First-principles data

2H-NbSe₂; r2SCAN+rVV10; directionally averaged linear thermal expansion coefficient α_L at 100 K 6.7 ×10⁻⁶ K⁻¹; directionally averaged linear thermal expansion coefficient α_L at 200 K 8.2 ×10⁻⁶ K⁻¹; directionally averaged linear thermal expansion coefficient α_L at room temperature 8.4 ×10⁻⁶ K⁻¹; directionally averaged linear thermal expansion coefficient α_L at 400 K 8.3 ×10⁻⁶ K⁻¹; directionally averaged linear thermal expansion coefficient α_L at 500 K 8.1 ×10⁻⁶ K⁻¹; directionally averaged linear thermal expansion coefficient α_L at 700 K 7.7 ×10⁻⁶ K⁻¹
Ga₂(SeO₄)₃ in R3̄; r²SCAN; directionally averaged linear thermal expansion coefficient α_L at 100 K 2.4 ×10⁻⁶ K⁻¹; directionally averaged linear thermal expansion coefficient α_L at 200 K 5.7 ×10⁻⁶ K⁻¹; directionally averaged linear thermal expansion coefficient α_L at room temperature 7.3 ×10⁻⁶ K⁻¹; directionally averaged linear thermal expansion coefficient α_L at 400 K 8.2 ×10⁻⁶ K⁻¹; directionally averaged linear thermal expansion coefficient α_L at 500 K 8.7 ×10⁻⁶ K⁻¹; directionally averaged linear thermal expansion coefficient α_L at 700 K 9.3 ×10⁻⁶ K⁻¹
tungstenite (WS₂) in P6₃/mmc; r2SCAN+rVV10; directionally averaged linear thermal expansion coefficient α_L at 1000 K 7.7 ×10⁻⁶ K⁻¹; directionally averaged linear thermal expansion coefficient α_L at 1300 K 7.7 ×10⁻⁶ K⁻¹
BaY2ZnO5 in Pnma; r²SCAN; directionally averaged linear thermal expansion coefficient α_L at 100 K 5.9 ×10⁻⁶ K⁻¹; directionally averaged linear thermal expansion coefficient α_L at 200 K 9.6 ×10⁻⁶ K⁻¹; directionally averaged linear thermal expansion coefficient α_L at room temperature 11.1 ×10⁻⁶ K⁻¹; directionally averaged linear thermal expansion coefficient α_L at 400 K 11.8 ×10⁻⁶ K⁻¹; directionally averaged linear thermal expansion coefficient α_L at 500 K 12.1 ×10⁻⁶ K⁻¹; directionally averaged linear thermal expansion coefficient α_L at 700 K 12.5 ×10⁻⁶ K⁻¹
La-Ir-In compound LaIrIn₅ in P4/mmm; r²SCAN; directionally averaged linear thermal expansion coefficient α_L at 1000 K 13.1 ×10⁻⁶ K⁻¹; directionally averaged linear thermal expansion coefficient α_L at 1300 K 13.1 ×10⁻⁶ K⁻¹
L12 TiRh₃; r²SCAN; directionally averaged linear thermal expansion coefficient α_L at 1000 K 9.7 ×10⁻⁶ K⁻¹; directionally averaged linear thermal expansion coefficient α_L at 1300 K 9.8 ×10⁻⁶ K⁻¹
pyrite-type CoSe₂; r²SCAN; directionally averaged linear thermal expansion coefficient α_L at 100 K 8.2 ×10⁻⁶ K⁻¹; directionally averaged linear thermal expansion coefficient α_L at 200 K 11.9 ×10⁻⁶ K⁻¹; directionally averaged linear thermal expansion coefficient α_L at room temperature 12.8 ×10⁻⁶ K⁻¹; directionally averaged linear thermal expansion coefficient α_L at 400 K 13.1 ×10⁻⁶ K⁻¹; directionally averaged linear thermal expansion coefficient α_L at 500 K 13.2 ×10⁻⁶ K⁻¹; directionally averaged linear thermal expansion coefficient α_L at 700 K 13.4 ×10⁻⁶ K⁻¹
cubic BaSnO₃ in Pm3̄m; r²SCAN; directionally averaged linear thermal expansion coefficient α_L at 100 K 4.9 ×10⁻⁶ K⁻¹; directionally averaged linear thermal expansion coefficient α_L at 200 K 7.6 ×10⁻⁶ K⁻¹; directionally averaged linear thermal expansion coefficient α_L at room temperature 9.0 ×10⁻⁶ K⁻¹; directionally averaged linear thermal expansion coefficient α_L at 400 K 9.7 ×10⁻⁶ K⁻¹; directionally averaged linear thermal expansion coefficient α_L at 500 K 10.1 ×10⁻⁶ K⁻¹; directionally averaged linear thermal expansion coefficient α_L at 700 K 10.5 ×10⁻⁶ K⁻¹; vs observed: linear thermal expansion coefficient = 9.3 10⁻⁶/K (ceramic, 300 to 1773 K, 95% dense, dilatometry)
delafossite AgRhO₂; r²SCAN; directionally averaged linear thermal expansion coefficient α_L at 1000 K 8.0 ×10⁻⁶ K⁻¹; directionally averaged linear thermal expansion coefficient α_L at 1300 K 8.1 ×10⁻⁶ K⁻¹
pyrochlore-type In₂Si₂O₇; r²SCAN; directionally averaged linear thermal expansion coefficient α_L at 1000 K 9.8 ×10⁻⁶ K⁻¹; directionally averaged linear thermal expansion coefficient α_L at 1300 K 9.9 ×10⁻⁶ K⁻¹
rock-salt YSb in Fm3̄m; r2SCAN+rVV10; directionally averaged linear thermal expansion coefficient α_L at 100 K 7.2 ×10⁻⁶ K⁻¹; directionally averaged linear thermal expansion coefficient α_L at 200 K 9.2 ×10⁻⁶ K⁻¹; directionally averaged linear thermal expansion coefficient α_L at room temperature 9.7 ×10⁻⁶ K⁻¹; directionally averaged linear thermal expansion coefficient α_L at 400 K 9.8 ×10⁻⁶ K⁻¹; directionally averaged linear thermal expansion coefficient α_L at 500 K 9.9 ×10⁻⁶ K⁻¹; directionally averaged linear thermal expansion coefficient α_L at 700 K 9.9 ×10⁻⁶ K⁻¹
L10-ordered MnIr; r²SCAN; directionally averaged linear thermal expansion coefficient α_L at 1000 K 10.2 ×10⁻⁶ K⁻¹; directionally averaged linear thermal expansion coefficient α_L at 1300 K 10.4 ×10⁻⁶ K⁻¹
Ba₃Si₆O₁₂N₂ in P3̄; r²SCAN; directionally averaged linear thermal expansion coefficient α_L at 1000 K 10.8 ×10⁻⁶ K⁻¹
chalcopyrite BeSnAs₂ in I4̄2d; r²SCAN; directionally averaged linear thermal expansion coefficient α_L at 100 K 2.3 ×10⁻⁶ K⁻¹; directionally averaged linear thermal expansion coefficient α_L at 200 K 5.1 ×10⁻⁶ K⁻¹; directionally averaged linear thermal expansion coefficient α_L at room temperature 6.4 ×10⁻⁶ K⁻¹; directionally averaged linear thermal expansion coefficient α_L at 400 K 7.1 ×10⁻⁶ K⁻¹; directionally averaged linear thermal expansion coefficient α_L at 500 K 7.4 ×10⁻⁶ K⁻¹; directionally averaged linear thermal expansion coefficient α_L at 700 K 7.8 ×10⁻⁶ K⁻¹
schafarzikite-type ZnSb₂O₄; r²SCAN; directionally averaged linear thermal expansion coefficient α_L at 200 K 8.5 ×10⁻⁶ K⁻¹; directionally averaged linear thermal expansion coefficient α_L at room temperature 9.8 ×10⁻⁶ K⁻¹; directionally averaged linear thermal expansion coefficient α_L at 400 K 10.5 ×10⁻⁶ K⁻¹; directionally averaged linear thermal expansion coefficient α_L at 500 K 10.8 ×10⁻⁶ K⁻¹; directionally averaged linear thermal expansion coefficient α_L at 700 K 11.1 ×10⁻⁶ K⁻¹; directionally averaged linear thermal expansion coefficient α_L at 1000 K 11.3 ×10⁻⁶ K⁻¹
anti-CdI2-type Ti₂O in P3̄m1; r²SCAN; directionally averaged linear thermal expansion coefficient α_L at 1000 K 9.5 ×10⁻⁶ K⁻¹; directionally averaged linear thermal expansion coefficient α_L at 1300 K 9.7 ×10⁻⁶ K⁻¹
Cr₅Ge₃ (chromium germanide) in I4/mcm; r²SCAN; directionally averaged linear thermal expansion coefficient α_L at 100 K 12.3 ×10⁻⁶ K⁻¹; directionally averaged linear thermal expansion coefficient α_L at 200 K 16.9 ×10⁻⁶ K⁻¹; directionally averaged linear thermal expansion coefficient α_L at room temperature 18.1 ×10⁻⁶ K⁻¹; directionally averaged linear thermal expansion coefficient α_L at 400 K 18.5 ×10⁻⁶ K⁻¹; directionally averaged linear thermal expansion coefficient α_L at 500 K 18.7 ×10⁻⁶ K⁻¹; directionally averaged linear thermal expansion coefficient α_L at 700 K 18.8 ×10⁻⁶ K⁻¹
Ru in P6₃/mmc; r²SCAN; directionally averaged linear thermal expansion coefficient α_L at 1000 K 8.9 ×10⁻⁶ K⁻¹; directionally averaged linear thermal expansion coefficient α_L at 1300 K 9.1 ×10⁻⁶ K⁻¹
double perovskite Sr₂AlTaO₆; r²SCAN; directionally averaged linear thermal expansion coefficient α_L at 100 K 3.6 ×10⁻⁶ K⁻¹; directionally averaged linear thermal expansion coefficient α_L at 200 K 6.1 ×10⁻⁶ K⁻¹; directionally averaged linear thermal expansion coefficient α_L at room temperature 7.5 ×10⁻⁶ K⁻¹; directionally averaged linear thermal expansion coefficient α_L at 400 K 8.3 ×10⁻⁶ K⁻¹; directionally averaged linear thermal expansion coefficient α_L at 500 K 8.7 ×10⁻⁶ K⁻¹; directionally averaged linear thermal expansion coefficient α_L at 700 K 9.2 ×10⁻⁶ K⁻¹; vs observed: linear thermal expansion coefficient = 9.7 10⁻⁶/K (300 K)
ordered Mg₀.₁₂₅Zn₀.₈₇₅Se in F4̄3m; r²SCAN; directionally averaged linear thermal expansion coefficient α_L at 1000 K 8.5 ×10⁻⁶ K⁻¹; directionally averaged linear thermal expansion coefficient α_L at 1300 K 8.5 ×10⁻⁶ K⁻¹
FeB-type YPt; r²SCAN; directionally averaged linear thermal expansion coefficient α_L at 1000 K 10.5 ×10⁻⁶ K⁻¹
hexagonal Al₄SiC₄; r²SCAN; directionally averaged linear thermal expansion coefficient α_L at 1300 K 7.6 ×10⁻⁶ K⁻¹
15R-SiC in R3m; r²SCAN; directionally averaged linear thermal expansion coefficient α_L at 100 K 0.2 ×10⁻⁶ K⁻¹; directionally averaged linear thermal expansion coefficient α_L at 200 K 1.2 ×10⁻⁶ K⁻¹; directionally averaged linear thermal expansion coefficient α_L at room temperature 2.4 ×10⁻⁶ K⁻¹; directionally averaged linear thermal expansion coefficient α_L at 400 K 3.3 ×10⁻⁶ K⁻¹; directionally averaged linear thermal expansion coefficient α_L at 500 K 3.9 ×10⁻⁶ K⁻¹; directionally averaged linear thermal expansion coefficient α_L at 700 K 4.6 ×10⁻⁶ K⁻¹; vs observed: SiC (phase not stated): linear thermal expansion coefficient = 4.3 10⁻⁶/K
ordered W₀.₇₅Mo₀.₂₅Se₂ in P6̄m2; r2SCAN+rVV10; directionally averaged linear thermal expansion coefficient α_L at 1000 K 8.1 ×10⁻⁶ K⁻¹; directionally averaged linear thermal expansion coefficient α_L at 1300 K 8.1 ×10⁻⁶ K⁻¹